Simulation summary

## C1 Si1 (P6_3/mmc), uniaxial [11-20] strain of -2%
non-SCC DFTB (tight binding) results
lowest optical phonon at the zone centre (negative if imaginary): 436.0 cm⁻¹

## Cl1 F1 Pb1 (P6_3/mmc), [0001] axis strained by +1%, remaining dimensions unchanged
SCAN results
remark: doubtful
mean electron mass: 0.43 m_e

## Fe1 Te2 Zr6 (P-62m), uniaxial [1-100] strain of -1.5%
DFT-PBEsol results
lattice constant a: 7.660 Å
lattice constant c: 3.573 Å
density: 7.773 g/cm³
mean distance to the nearest neighbour: 2.773 Å
shortest distance from Te to its first shell of neighbours: 2.932 Å
longest distance from Te to its first shell of neighbours: 3.015 Å
experiment: unstrained Fe1 Te2 Zr6 (P-62m): a = 7.752, c = 3.626 Å (single crystal, single-crystal diffraction)

## Ge4 Si4 V1 W3 (Imm2), under an applied pressure of 7.5 GPa
SevenNet-0 (machine-learned potential) results
volume: 14 Å³/atom

## Hf1 Se8 V3 (P1)
DFT-PBEsol results
energy of formation: -0.7 eV/atom

## Si2N2O (Cmc21), -1.5% biaxial strain in the (010) plane
DFT-PBEsol results
lattice constant a: 8.797 Å
lattice constant b: 5.558 Å
lattice constant c: 4.795 Å
density: 2.839 g/cm³
mean distance to the nearest neighbour: 1.663 Å
shortest distance from O to its first shell of neighbours: 1.627 Å
experiment: Si2N2O (Cmc21): a = 8.843, b = 5.473, c = 4.835 Å (diffraction, on the paper's own axes); unstrained Si2N2O (Cmc21): density 2.8 g/cm³ (theoretical (fully dense) density)

## Al1 In1 Sb2 (R3m), under an applied pressure of 8 GPa
DFT-PBEsol results
lowest optical phonon at the zone centre (negative if imaginary): 14.45 cm⁻¹

## L21 FeCo2Si, +0.5% (001) biaxial strain
PW91 results
net moment: 1.3 μB/atom
experiment: unstrained FeCo2Si (Fm-3m): saturation moment per atom 1.48 μB (1.8 K, SQUID magnetometry)

## I1 In1 (Cmcm)
WC results
theoretical smallest direct gap: 1.236 eV

## Pb3 Pd8 Si1 (P-6m2), under an applied pressure of 4 GPa
DFT (LDA) results
density of states within about 0.4 eV of the Fermi level: 0.464 states/eV per atom

## Bi1 Ge1 Sb1 Te4 (I-4m2)
PW91 results
volume: 34 Å³/atom

## O4 Si1 Ti1 (F-43m)
RPBE results
volume: 21 Å³/atom

## Co6 Ta1 W1 (P-6m2), uniaxial [11-20] strain of +1.2%
PET-MAD-S 1.6 (machine-learned potential) results
energy relative to the unstrained cell: 1.761 meV/atom
uniaxial stress, positive in tension: 4.098 GPa

## Ba1 O6 Sr1 Ti1 Zr1 (Pmm2), ε_biax = +4.5% in the (001) plane, all other strains zero
DFT-r2SCAN results
remark: doubtful
mean electron mass: 0.92 m_e

## Mg3 Ni1 O8 Si2 (Pmc2_1)
PBE+U results
volume: 11 Å³/atom

## O5 Sn1 Te1 (Pnma)
DFT-r2SCAN results
volume: 18 Å³/atom

## tetra-auricupride (AuCu)
DFT-PBE results
resistivity times mean free path, ρλ (along c): 9.141 10⁻¹⁶ Ω m²

## orthorhombic Ag3Sn, uniaxial [100] strain of +2.25%
revPBE+D3(BJ) results
density of states within about 0.2 eV of the Fermi level: 0.279 states/eV per atom

## Ge2 Sb1 Sc1 Te5 (P3m1)
SCAN results
theoretical band gap: 0.4 eV

## Ba2 Fe1 O6 Ta1 (P4/mmm), uniaxial [110] strain of -3%
DFT-r2SCAN results
remark: not the ground state
net moment: 0.5 μB/atom

## Co1 Cu1 Pt1 (P3m1)
MACE-MPA-0 (machine-learned potential) results
lowest optical phonon at the zone centre (negative if imaginary): 82.44 cm⁻¹

## Bi2 O8 W1 Zr1 (C2), -1.2% (010) biaxial strain
DFT-PBE results
theoretical band gap: 2.0 eV

## Ba3GeS4 (Pm-3m)
optB88-vdW results
energy of formation: -1.8 eV/atom

## Cs1 F4 Li1 Zn1 (P4/mmm)
DFT-PBE results
mean electron mass: 0.54 m_e

## LiMg6CrO8 (P4/mmm)
DFT-r2SCAN results
largest spin moment on one atom: 2.371 μB

## Cd1 S1 (P6_3mc)
HSE06@PBE results
theoretical smallest direct gap: 2.058 eV
experiment: Cd1 S1 (sphalerite, F-43m): band gap 2.42 eV (298 K)

## O8 Sr2 Te1 W1 (I-4)
LAK results
mean electron mass: 0.96 m_e

## cubic ZrO2 (Fm-3m)
DFT-r2SCAN results
mean electron mass: 0.85 m_e

## Br3 Cl1 Cs4 (Im-3m)
GW (G₀W₀@PBE) results
theoretical smallest direct gap: 7.071 eV

## La1 O6 Sc2 Y1 (P4/mmm)
LDA (VWN) results
theoretical band gap: 2.5 eV

## Pb4 S4 Se1 Sn1 (R3m), -2.4% (11-20) biaxial strain
DFT-PBE results
volume: 26 Å³/atom

## Cs4SnS4 (P-43m), +3.6% biaxial strain in the (001) plane
PET-OMat-S (machine-learned potential) results
energy relative to the unstrained cell: 4.917 meV/atom
mean in-plane stress, positive in tension: 0.507 GPa